Computed values

With HISS, we obtain for the U-Pt-Al compound UPt5Al2 (space group I4/mmm) a theoretical band gap of 0.00 eV. Calculations on LaAuCdAs2 (lanthanum gold cadmium arsenide) (space group P3m1) with HSE (remark: doubtful) yield a theoretical smallest direct gap of 0.606 eV. With GGA-PBEsol, we obtain for the Ca-Hf-Nb-Ir compound Ca2HfNb3Ir4 (space group C222) (at 4 gigapascals) a density of states within about 0.2 eV of the Fermi level of 0.376 states/eV per atom. With WC, we obtain for MgGe2 (space group R-3m) a density of states within about 0.2 eV of the Fermi level of 0.268 states/eV per atom and a mean Fermi velocity of 7.870 10⁵ m/s. With r²SCAN, we obtain for RbHg2GaTe4 (rubidium mercury gallium telluride) (space group I222) (keeping the RbHg2InTe4 lattice) a bulk modulus of 11 GPa. With MACE-MPA-0+D3(BJ) (machine-learned potential), we obtain for CdHg2Zn2Se5 (cadmium mercury zinc selenide) (space group R3m) a lowest optical phonon at the zone centre (negative if imaginary) of 12.99 cm⁻¹. Experiment gives LiSbO3 (Pnna) a volume of 10.78 Å³/atom (diffraction). With HSE, we obtain for LiSbO3 (space group R-3c) a volume of 10.3 Å³/atom. Calculations on the Cr-Pt-Ni compound CrPt4Ni3 (space group I4/mmm) (-1.2% [001] uniaxial strain) with HSE yield a density of states within about 0.2 eV of the Fermi level of 0.384 states/eV per atom, a spin polarisation near the Fermi level of -44.49 % and a largest spin moment on one atom of 3.010 μB. Calculations on Zn4CdS2Se3 (space group Imm2) with HSE yield a theoretical smallest direct gap of 2.240 eV and a hole mass (harmonic mean over directions) of 0.382 m_e. With GW (G₀W₀@PBE), we obtain for TiSnS4 (space group I-4) a theoretical smallest direct gap of 2.537 eV. With r²SCAN, we obtain for MgTaCu4 (space group F-43m) a volume of 13.6 Å³/atom. Calculations on Co3Si (cobalt silicide) (space group Cmcm) with SOGGA11 yield a volume of 11.2 Å³/atom. With optB88-vdW, we obtain for FeSr2O3Cl (space group P4/nmm) (remark: doubtful: it includes the strain energy of another functional's geometry) a formation energy of -2.79 eV/atom. With PET-OMat-S (machine-learned potential), we obtain for Pt3Zn7 (space group Amm2) a bulk modulus of 117 GPa. Calculations on CuIn2S4 (copper indium sulfide) (space group P63mc) with vdW-DF yield a theoretical band gap of 0.00 eV. Calculations on Y2MnZrS6 (yttrium manganese zirconium sulfide) (space group R3) (parallel spin alignment) with r²SCAN yield a largest spin moment on one atom of 4.308 μB. Calculations on TlMoOCl4 (space group C2) (uniaxially strained by +3% along [001], zero transverse strain) with r2SCAN+rVV10 yield a magnetic moment of 0.14 μB/atom. Calculations on Zn2Pb4Se3Te3 (space group C2/m) (at 3 gigapascals) with HSE yield a theoretical smallest direct gap of 0.992 eV. In the lab, unstrained Mg4Ta2O9 (P-3c1) shows a volume of 10.82 Å³/atom (diffraction). Calculations on corundum-type Mg4Ta2O9 (space group P-3c1) (+1% biaxial strain in the (11-20) plane) with SevenNet-l3i5 (machine-learned potential) yield a volume of 11.3 Å³/atom. Calculations on AuAgS4 (gold silver sulfide) (space group P2/c) (+3% equibiaxial strain in (001), other strain components zero) with B1WC yield a theoretical smallest direct gap of 1.822 eV. Calculations on Cd4ZnS3Se2 (space group R3m) with PET-OMAD-S (machine-learned potential) yield a lowest optical phonon at the zone centre (negative if imaginary) of 27.97 cm⁻¹. Calculations on the Mn-Ag-Ga compound Mn2Ag5Ga (space group Pbam) with r2SCAN+rVV10 (remark: not the ground state) yield a magnetic moment of 1.05 μB/atom. With r2SCAN+rVV10, we obtain for CrAgP2S6 (space group P2/c) (-1.2% [001] uniaxial strain) (remark: not the ground state) an electron effective mass of 1.48 m_e. Calculations on MgPb2Sn2S5 (magnesium lead tin sulfide) (space group R3m) with revTPSS yield a density of states within about 0.2 eV of the Fermi level of 0.020 states/eV per atom.